We ran DFT (PBEsol) on delafossite copper scandium oxide (R-3m, #166) and found that its density ρ is 4.651 g/cm^3, its average nearest-neighbor distance ⟨dNN⟩ is 1.889 Å, its lattice constant a is 3.201 Å, its c-axis lattice parameter is 16.96 Å and its average distance from the Sc site to its 6 nearest neighbors is 2.106 Å. Experimentally, it has a = 3.22, c = 17.1 Å (3-layer polytype, powder).
When RuPd (P4/mmm, #123) is calculated with DFT (PBEsol), the isotropic aggregate VS is 3.208 km/s and the θD from the mean sound velocity is 443.6 K.
When InP (indium phosphide) (+2% [111] uniaxial strain) is calculated with GFN1-xTB (tight binding) (remark: without LO-TO splitting), the maximum zone-center phonon frequency (no LO-TO splitting) is 330 1/cm. Measurements on unstrained InP (zinc blende, F-43m) find a highest zone-centre phonon of 305 cm⁻¹ (single crystal, 300 K, Raman scattering).
We ran DFT (PBEsol) on LiBaAs (P63/mmc, #194) (remark: without LO-TO splitting) and found that its maximum zone-center phonon frequency (no LO-TO splitting) is 345 1/cm.
When IrPdSi2 (P4/mmm) is calculated with DFT (PBEsol) (remark: without LO-TO splitting), the maximum zone-center phonon frequency (no LO-TO splitting) is 372 1/cm.
When hexagonal zinc telluride (P63mc, #186) is calculated with DFT (PBEsol), the CBM effective mass is 0.09 m₀. In experiments on ZnTe (cubic, F-43m), the electron mass is 0.122 m_e.
We ran DFT (PBEsol) on LaMo2B2 (I4/mmm) and found that its enthalpy of formation is -0.10 eV atom⁻¹.
We ran DFT (PBEsol) on GaAl3As4 (P-43m, #215) (lattice fixed to that of InAl3As4) and found that its hole effective mass (harmonic mean over directions) is 0.165 m₀.
We ran DFT (PBEsol) on GaP (gallium phosphide) ((001) biaxial strain, ε = +0.8%) and found that its mean phonon thermal conductivity κph at a temperature of 300 K is 101.1 W/m·K, its κL (⊥ c, 300 K) is 101.9 W/m·K, its κL along the c axis at 300 K is 99.52 W/m·K and its mean phonon thermal conductivity κph at 300 K, excluding phonon-isotope scattering is 112.1 W/m·K. Measurements on GaP (F-43m) find a thermal conductivity of 110 W/(m K) (298 K, undoped). Measurements on unstrained GaP (cubic, F-43m) find a thermal conductivity of 0.77 W/(cm K) (300 K). Measurements on unstrained GaP (zincblende, F-43m) find a thermal conductivity of 77 W/(m K) (298 K).
When InAlSb2 (P-4m2) is calculated with PET-OMat-S (machine-learned potential), the mean atomic volume is 33.2 Å3/atom.
When GaAs (gallium arsenide) is calculated with DFT (PBEsol), the calculated lowest direct bandgap is 0.409 eV. Experimentally, it has a band gap of 1.43 eV (bulk).
When MgZnSSe (Pmm2, #25) ((010) biaxial strain, ε = +2.4%) is calculated with DFT (PBEsol), the hole effective mass (harmonic mean over directions) is 0.381 m₀, the arithmetic mean of the Voigt and Reuss shear moduli is 22.09 GPa, the Hill-averaged Young's modulus is 58.31 GPa, the elastic strain energy is 7.448 meV/atom and the mean in-plane normal stress in the tension-positive convention is 2.428 GPa.
When ScYN2 (R3m, #160) is calculated with DFT (PBEsol), the enthalpy of formation is -1.61 eV atom⁻¹.
When β-cristobalite silica (I-42d, #122) ((001) biaxial strain, ε = +2.25%) is calculated with GW (G0W0@PBE), the calculated lowest direct bandgap is 8.891 eV. Measurements on unstrained SiO2 (P42/mnm) find an optical gap of 8.75 eV (single crystal, 290 K, optical absorption threshold).
We ran SevenNet-l3i5 (machine-learned potential) on Ni3CdN (Pm-3m) (+2% biaxial strain in the (001) plane) and found that its elastic strain energy is 5.919 meV/atom and its mean in-plane normal stress in the tension-positive convention is 4.289 GPa.
When tetragonal barium peroxide (I4/mmm, #139) ((001) biaxial strain, ε = +1.2%) is calculated with vdW-DF2 (remark: without LO-TO splitting), the maximum zone-center phonon frequency (no LO-TO splitting) is 780 1/cm. Experimentally, unstrained BaO2 (I4/mmm) has a highest zone-centre phonon of 843 cm⁻¹ (powder, Raman).
We ran DFT-LDA on half-Heusler LiAlSi ((110) biaxial strain, ε = +2%) and found that its elastic strain energy is 6.676 meV/atom and its mean in-plane normal stress in the tension-positive convention is 3.079 GPa.
We ran DFT (PBEsol) on 3R-copper indium oxide and found that its arithmetic mean of the Voigt and Reuss shear moduli is 36.67 GPa, its Hill-averaged Young's modulus is 100.8 GPa, its elastic tensor component C11 is 177.7 GPa, its elastic tensor component C12 is 77.67 GPa, its elastic tensor component C13 is 109.0 GPa and its elastic tensor component C33 is 337.1 GPa.
We ran DFT (PBE) on ZnSe (zinc selenide) ((111) biaxial strain, ε = +2%) (remark: without LO-TO splitting) and found that its maximum zone-center phonon frequency (no LO-TO splitting) is 191 1/cm. As measured, unstrained ZnSe (zinc blende, F-43m) has a highest zone-centre phonon of 205 cm⁻¹ (powder, 300 K, Raman scattering).
We ran DFT (PBEsol) on ZrNbC2 (P4/mmm, #123) and found that its mean atomic volume is 11.8 Å3/atom.
We ran DFT (PBEsol) on chalcopyrite LiGaTe2 (I-42d) and found that its enthalpy of formation is -0.58 eV atom⁻¹.
When RuPtAgGa (F-43m, #216) (lattice fixed to that of RuPtAgAl) is calculated with r2SCAN meta-GGA, the resistivity ρ at 300 K is 19.4 μΩ·cm.
When K (Im-3m) (-2.4% biaxial strain in the (110) plane) is calculated with MACE-MPA-0 (machine-learned potential), the elastic strain energy is 1.713 meV/atom and the mean in-plane normal stress in the tension-positive convention is -0.157 GPa.
We ran PW91 on MoP (P-6m2) (-0.8% uniaxial strain along [0001]) and found that its DOS within ~0.2 eV of EF is 0.416 states/eV per atom, its mean magnitude of the group velocity on the Fermi surface is 5.880 10⁵ m/s, its elastic strain energy is 1.146 meV/atom and its axial stress under uniaxial loading (tensile positive) is -2.926 GPa.
When KO3Br (R3m, #160) (ε_biax = +3.6% in the (0001) plane, all other strains zero) is calculated with GLLB-SC, the CBM effective mass is 0.81 m₀.
When B2 osmium monosilicide is calculated with PET-OMAD-S (machine-learned potential), the mean atomic volume is 12.6 Å3/atom. Experiment gives OsSi (P213) a volume of 13.22 Å³/atom (diffraction).
We ran PET-OMAD-S (machine-learned potential) on GaAlAs2 (P3m1, #156) (+1.2% [0001] uniaxial strain) and found that its mean phonon thermal conductivity κph at a temperature of 300 K is 29.33 W/m·K, its κL (⊥ c, 300 K) is 31.36 W/m·K, its κL along the c axis at 300 K is 25.26 W/m·K and its mean phonon thermal conductivity κph at 300 K, excluding phonon-isotope scattering is 29.73 W/m·K. When unstrained Al0.5Ga0.5As (alloy, F-43m) is measured, the thermal conductivity is 11 W/(m K) (alloy).
We ran DFT (PBEsol) on LuAsO4 (lutetium arsenate) (I41/amd, #141) and found that its mean atomic volume is 12.7 Å3/atom. In the lab, it shows a volume of 12.53 Å³/atom (diffraction).
When ZnO (zinc oxide) (+2.25% [0001] uniaxial strain) is calculated with DFT (PBEsol), the lattice constant a is 3.207 Å, the c-axis lattice parameter is 5.333 Å, the density ρ is 5.691 g/cm^3, the average nearest-neighbor distance ⟨dNN⟩ is 1.974 Å, the shortest center-to-vertex distance in the Zn coordination polyhedron is 1.974 Å and the longest Zn bond length in the first coordination shell is 1.982 Å. As measured, unstrained ZnO (P63mc) has a = 3.249, c = 5.206 Å. As measured, unstrained ZnO (zincite, P63mc) has a density of 5.68 g/cm³ (from specific gravity).
We ran LAK on CuAu-ordered InGaP2 (P-4m2, #115) and found that its hole effective mass (harmonic mean over directions) is 0.228 m₀ and its energy relative to the composition-weighted average of InP and GaP in their F-43m forms is 30.72 meV/atom.
When VTiSi4 (F222, #22) is calculated with optB88-vdW, the DOS within ~0.2 eV of EF is 0.345 states/eV per atom.
When Ti2InB (P63/mmc) is calculated with LDA (VWN), the DOS within ~0.2 eV of EF is 0.629 states/eV per atom.